Calculated properties

hybrid DFT (HSE06) gives Li₃Lu₃Te₂O₁₂ (space group P1) a volume of 11.3 Å³ per atom.
DFT (PBE) gives IrSBr (space group F4̄3m) a magnetic moment of 0.00 μB per atom.
r2SCAN+U predicts that Ac₄NiPdO₈ (space group Cmmm) has a density of 9.42 g/cm³ and an energy above competing phases of 109 meV/atom.
vdW-DF-cx predicts that Sn2SeS (space group P21/m) has a formation energy of -0.48 eV per atom.
hybrid DFT (HSE06) predicts that rhombohedral FeF₃ has a volume of 14.0 Å³ per atom. In the lab, FeF3 (R-3c) shows a volume of 12.98 Å³/atom (diffraction).
r2SCAN+U+rVV10 gives K2NiCl5 (space group P4/mmm) a density of 2.47 g/cm³ and an energy above competing phases of 78 meV/atom.
DFT (PBE) gives Ta₇Fe₃B₈ (space group P6/mmm) a density of 12.81 g/cm³, an energy above competing phases of 1 meV/atom, a cohesive energy of 7.47 eV/atom and a states at Fermi level of 0.29 per eV per atom.
r2SCAN+rVV10 gives Sr2NbMoO6 (space group P4/mbm) a density of 5.97 g/cm³, an energy above competing phases of 14 meV/atom, a cohesive energy of 6.34 eV/atom and a states at Fermi level of 0.12 per eV per atom.
DFT (PBE) predicts that B2 TiRu (space group Pm3̄m) has a magnetic moment of 0.00 μB per atom.
r2SCAN0 predicts that AlAsO₄ (space group I4̄) has a volume of 16.4 Å³ per atom. In experiments on AlAsO4 (P3121), the volume is 13.68 Å³/atom (diffraction).
DFT (r2SCAN) predicts that Y₄Rh₄Si₇ (space group Cmme) has a density of 5.92 g/cm³, an energy above competing phases of 26 meV/atom, a cohesive energy of 5.77 eV/atom and a states at Fermi level of 0.39 per eV per atom.
hybrid DFT (HSE06) gives RuOF₃ (space group Cc) a largest atomic moment of 1.33 μB and a magnetisation of 0.00 T.